Computed values

trigonal tellurium / PBE+D3(BJ) / density 6.670 g/cm³ / mean distance to the nearest neighbour 2.936 Å / lattice constant a 4.298 Å / lattice constant c 5.958 Å / mean distance from the Te site to its 2 nearest neighbours 2.936 Å [experiment: density = 6.24 g/cm³ (hexagonal-rhombohedral, 293 K), a = 4.45, c = 5.91 Å (298 K)]
LiAgFeTe2 (space group C2/m), 6 GPa / GGA-PBEsol (remark: not the ground state) / lattice constant a 7.194 Å / lattice constant c 5.227 Å / density 6.443 g/cm³ / mean distance to the nearest neighbour 2.613 Å / shortest distance from Li to its first shell of neighbours 2.613 Å / longest distance from Li to its first shell of neighbours 2.613 Å
Mo4S7Se (space group Pm), biaxially strained by -4.5% in the (001) plane / GLLB-SC / computed smallest direct gap 1.476 eV
CaPbTi2O6 (space group P4/mmm) / RPBE / computed band gap 1.45 eV
BN (space group Fmm2), +3% biaxial strain in the (010) plane / DFT-LDA / volume 9.3 Å³/atom [experiment: unstrained BN (F-43m): volume = 5.91 Å³/atom (diffraction)]
antifluorite rubidium monoxide / GGA-PBEsol / shear modulus (Hill average) 10.00 GPa / Young's modulus (Hill average) 26.74 GPa / elastic constant C11 63.27 GPa / elastic constant C12 9.28 GPa / elastic constant C44 4.38 GPa
IrNiSi2 (space group Pmn2_1), biaxially strained by +3% in the (001) plane / GGA-PBE / lattice constant a 3.581 Å / lattice constant b 5.424 Å / lattice constant c 5.762 Å / density 9.114 g/cm³ / mean distance to the nearest neighbour 2.383 Å / shortest distance from Si to its first shell of neighbours 2.382 Å
Si4C3Ge (space group P-4m2) / GGA-PBEsol / volume 12.3 Å³/atom